First-principles data

rev-vdW-DF2 gives SnPbS2 (P21/m) (4 + 4 superlattice) a m_h* (harmonic average over directions) of 0.326 m_e.
DFT-PBE gives B1 caesium bromide a static dielectric constant ε_0 of 6.2. Measurements on CsBr (Pm-3m) find a static permittivity of 6.38 (4.2 K).
DFT-r2SCAN predicts that NiCoSi (Pnma) has an average DOS within approximately ±0.4 eV of the Fermi level of 0.667 states/eV per atom.
DFT-PBEsol gives NaCl-type mercury monoxide (remark: doubtful: the average over energy may be far from the value at the Fermi level itself, and can even change the other way) an average DOS within approximately ±0.4 eV of the Fermi level of 0.191 states/eV per atom.
DFT-r2SCAN gives a 2D sheet of plumbous chloride (PbCl₂) (parallel-stacked bilayer with Cl directly above non-interfacial Cl) an ionization energy of 7.56 eV.
DFT-PBE predicts that rutile titanium(IV) oxide (P4₂/mnm, No. 136) has a theoretical density of 4.135 g cm⁻³, an avg. NN distance r_NN of 1.962 Å, a unit-cell edge length a of 4.648 Å, a c lattice constant of 2.970 Å and an average bond length from Ti to its 6 closest atoms of 1.976 Å. Measurements on it find a density of 4.26 g/cm³ (rutile, specific gravity) and a = 4.584, c = 2.953 Å (rutile).
DFT-PBE gives Si2TeS3 (C2) a m_h* (harmonic average over directions) of 1.903 m_e.
DFT-PBE gives a 2D sheet of germanium(IV) selenide (GeSe₂) (parallel-stacked bilayer with Se directly above non-interfacial Se) an electron work function of 5.53 eV.